Simulation summary

Formula  Symmetry  Case  Functional  Remark  Result  measured
BeHgZn2S4  R3m  (11-20) surface, 9.4 Å film  HSE03  -  computed lowest direct band-gap energy E$_{dir}$ 2.513 eV  -
MnB$_{4}$  No. 58  -  PET-OMat-S (machine-learned potential)  -  atomic volume 7 A^3/atom  MnB4 (C2/m): volume = 7.33 Å³/atom (diffraction)
TaRh$_{2}$  No. 63  (001) surface, slab thickness = 9.7 Å  DFT-r2SCAN  -  work function φ 4.6 eV  -
CuBi3O6  P2/m  (110) surface, 6.3 Å film  vdW-DF2  -  electron affinity (EA) 4.6 eV  -
CrAg$_{8}$  No. 139  -  mBEEF  doubtful  spin polarization near E$_{F}$ -12.18 %  -
Cu4Ge2SeS5  P1  -  TM  doubtful: the gap is so narrow that the bands may be inverted  orientationally averaged effective hole mass (harmonic average) 0.418 m_e  -
Zr2Ta2Rh  I4/mmm  -  r²SCAN+D3(BJ)+SOC  -  enthalpy of formation -0.3 eV atom⁻¹  -
ordered Cd$_{0.8}$Zn$_{0.2}$Se$_{0.4}$Te$_{0.6}$  No. 44  (010) surface, slab thickness = 6.6 Å  DFT-r2SCAN  -  E$_{vac}$ − E$_{VBM}$ 5.5 eV  -
Ga$_{2}$Te$_{2}$Se  No. 9  -  OFR2  doubtful: it includes the strain energy of another functional's geometry  enthalpy of formation -0.4 eV atom⁻¹  -
Ag$_{3}$AuS$_{2}$  No. 15  neutral Au-on-Ag antisite (Au$_\text{Ag}$) (6-fold site), 24-site supercell, all Δμ = 0 relative to the elemental phases  DFT-HSE06  doubtful: it includes the strain energy of another functional's geometry  formation energy 0.3 eV  -
ordered MgSe$_{0.5}$Te$_{0.5}$  No. 160  -  PET-OMat-S (machine-learned potential)  -  enthalpy of formation -1.0 eV atom⁻¹  -
Rh$_{2}$In$_{2}$Sn  No. 127  -  DFT-PBEsol  -  atomic volume 18 A^3/atom  -
TiAl7O12  P1  -  SevenNet-0 (machine-learned potential)  -  mixing enthalpy with respect to Pbcn Al$_{2}$O$_{3}$ and Pbcn Ti$_{2}$O$_{3}$ 20.44 meV per atom  -
La$_{4}$NiGa$_{3}$  No. 25  Zr substitutional on La (Zr$_\text{La}$) (9-fold site), on 1 of 16 sublattice sites  AM05  doubtful: it includes the strain energy of another functional's geometry  ΔE$_{sub}$ 0.4 eV  -
monoclinic wolframite-type CuWO$_{4}$  No. 13  -  DFT-HSE06  not the ground state  closest atom–atom distance 1.764 Å  -
Mg$_{2}$Pd$_{3}$Cu$_{3}$  No. 47  -  DFT-r2SCAN  -  cell length a 3.904 Å; b-axis length 4.010 Å; lattice parameter c 7.119 Å  -